- γ-TiAl (P4/mmm): SCAN (remark: without LO-TO splitting) highest zone-center phonon 271 cm⁻¹
- orthorhombic BaTiO3, +2.4% (100) biaxial strain: SevenNet-l3i5 (machine-learned potential) (remark: without LO-TO splitting) highest zone-center phonon 591 cm⁻¹; vs experiment: unstrained BaTiO3 (Amm2): highest zone-centre phonon 532 cm⁻¹ (Raman scattering)
- hcp Mg: DFT (PBE) (remark: without LO-TO splitting) highest zone-center phonon 255 cm⁻¹; vs experiment: highest zone-centre phonon 7.23 THz, or 241 cm⁻¹ (hcp, 290 K, Γ3+ mode, from force-constant fit to measured phonon data)
- Mg3In2GeO8 (Cm): SevenNet-0 (machine-learned potential) (remark: without LO-TO splitting) highest zone-center phonon 729 cm⁻¹
- Nb-W-Co compound NbWCo6 (P-6m2): PET-OMat-S (machine-learned potential) (remark: without LO-TO splitting) highest zone-center phonon 290 cm⁻¹
- SnSSe, sheet: PBE+D3(BJ) (remark: without LO-TO splitting) highest zone-center phonon 323 cm⁻¹
- zirconium selenide ZrSe2 (P-3m1), -4.5% strain along the [11-20] axis, no transverse cell relaxation: DFT-LDA (remark: without LO-TO splitting) highest zone-center phonon 264 cm⁻¹
- copper gallium vanadium selenide Cu2GaVSe4 (I-4): PET-OMat-S (machine-learned potential) (remark: without LO-TO splitting) highest zone-center phonon 278 cm⁻¹
- gallium aluminum antimonide GaAlSb2 (P-4m2): PET-OMAD-S (machine-learned potential) (remark: without LO-TO splitting) highest zone-center phonon 322 cm⁻¹
- trigonal Te (P3221), -2.25% biaxial strain in the (0001) plane: PBE+D3(BJ) (remark: without LO-TO splitting) highest zone-center phonon 125 cm⁻¹; vs experiment: unstrained Te (P3221): highest zone-centre phonon 142 cm⁻¹ (Raman)
- alpha-LiGaO2, -1.5% strain along the [0001] axis, no transverse cell relaxation: DFT (PBEsol) (remark: without LO-TO splitting) highest zone-center phonon 572 cm⁻¹
- NbOI2 (C2): MACE-MPA-0+D3(BJ) (machine-learned potential) (remark: without LO-TO splitting) highest zone-center phonon 431 cm⁻¹; vs experiment: highest zone-centre phonon 612 cm⁻¹ (Raman)